formula	space group	system	method	remark	result	measured
orthorhombic PtPd2Al	Fmmm	-	LDA	-	DOS within ~0.4 eV of EF 0.591 states/eV per atom	-
tetragonal MgSc2Sn	P4/mmm	-	vdW-DF-C09	-	DOS within ~0.4 eV of EF 0.965 states/eV per atom	-
cubic Y4PdGa12	Im-3m	Sc atom occupying an Y lattice site, x_Sc = 25%	PBEsol	-	DOS within ~0.4 eV of EF 0.269 states/eV per atom	-
tetragonal Ru2Co2PtAl5	P4mm	neutral Co vacancy defect (14-fold site), 40-atom supercell	PBEsol	-	DOS within ~0.4 eV of EF 0.512 states/eV per atom; spin polarization around the Fermi energy -0.05 %	-
rhombohedral Sr3CoIrO6	R-3c	-	BEEF-vdW	-	DOS within ~0.4 eV of EF 0.475 states/eV per atom; spin polarization around the Fermi energy -61.48 %; max. atomic spin moment ms 2.594 Bohr magnetons	ordered moment = 3.6 μB (for Co, 4 K, neutron powder diffraction)
trigonal InAl5P4Sb2	P3m1	Te atom occupying a Sb lattice site (next to 1 Al and 3 In), 1-in-6 replacement	LDA	-	DOS within ~0.4 eV of EF 0.198 states/eV per atom	-
tetragonal Cr3MnGa2	P4mm	Sn atom occupying a Ga lattice site (next to 6 Cr, 4 Ga and 4 Mn), 1-in-8 replacement	r2SCAN	-	DOS within ~0.4 eV of EF 0.740 states/eV per atom	-
Sc3PdGa5	P-62m	Pb substituting for Ga (12-fold site), 20% Pb	PBEsol	-	DOS within ~0.4 eV of EF 0.430 states/eV per atom	-
MnCo2Ge	Fm-3m	Ir substituting for Mn, 25% Ir	MVS	-	DOS within ~0.4 eV of EF 0.499 states/eV per atom; spin polarization around the Fermi energy -16.57 %; M_tot per cell 20.65 Bohr magnetons; max. atomic spin moment ms 3.381 Bohr magnetons	-
tetragonal BaLaRu2Ge2	P4mm	neutral Ru-on-Ge antisite (site 1 of 2), 24-atom supercell	HSE06	doubtful: the average over energy may be far from the value at the Fermi level itself, and can even change the other way	DOS within ~0.4 eV of EF 0.452 states/eV per atom	-
Si5C3	P3m1	neutral Li interstitial, 32-atom cell	r2SCAN+rVV10	-	DOS within ~0.4 eV of EF 0.125 states/eV per atom	-
tetragonal FeGa5	I4/mcm	In atom occupying a Ga lattice site (2-fold site), 1-in-20 replacement	PBEsol+SOC	-	DOS within ~0.4 eV of EF 0.619 states/eV per atom; maximum absolute local orbital moment 0.054 Bohr magnetons	-
A15 Mo3Ir	-	Hf atom occupying an Ir lattice site, 1-in-8 replacement	r2SCAN	-	DOS within ~0.4 eV of EF 0.988 states/eV per atom	-
Hf4Ti3C2N5	R3m	P substituting for N (site 2 of 5), 6.67% P	r2SCAN	-	DOS within ~0.4 eV of EF 0.306 states/eV per atom	-
orthorhombic TaNiP	Pnma	neutral Ta vacancy defect, 24-atom supercell	PBEsol	-	DOS within ~0.4 eV of EF 0.487 states/eV per atom	-
monoclinic ScTi7As8	Cm	-	r2SCAN	-	DOS within ~0.4 eV of EF 0.524 states/eV per atom; E_mix (ref. ScAs and TiAs, both P63/mmc) 12.54 meV atom⁻¹	-